DFT results

Formula & Space group & Case & Functional & Result & measured \\
\hline
chalcopyrite silver gallium telluride & - & - & r2SCAN+rVV10 & atomisation energy per atom 3.10 eV atom⁻¹ & cohesive energy = 2.81 eV per atom (mass spectrometry) \\
Cs₅P₅Se₁₂ & P4̄, #81 & on the r2SCAN+rVV10 structure & G0W0 from HSE06 & calculated smallest direct band-gap energy E_g,dir 3.19 eV & optical gap = 2.17 eV (approximate, absorption edge) \\
monoclinic lanthanum vanadate & - & on the r2SCAN structure & an optimally tuned hybrid with spin-orbit coupling & calculated energy band gap 5.71 eV & band gap = 3.5 eV (monoclinic monazite, powder) \\
osmium tetroxide (OsO₄) & C2/c, #15 & - & DFT-r2SCAN & calculated energy band gap 3.73 eV & - \\
karrooite (magnesium dititanate) & - & on the r2SCAN structure & DD-RSH-CAM & calculated smallest direct band-gap energy E_g,dir 5.99 eV & band gap = 3.6 eV (298 K) \\
SrHI₃O₉ & P2₁/c, #14 & on the r2SCAN structure & r2SCAN0 & calculated energy band gap 5.59 eV & - \\
Cd4As2Br3 & Pa-3 & on the r2SCAN+rVV10 structure & r2SCAN+rVV10 with independent particles and HSE06's gap, where absorption reaches 1 per μm & calculated optical (excitonic) gap 2.19 eV & - \\
B2 LaMg & Pm-3m & - & DFT (LDA) & unit-cell edge length a 3.860 Å & a = 3.97 Å (CsCl type) \\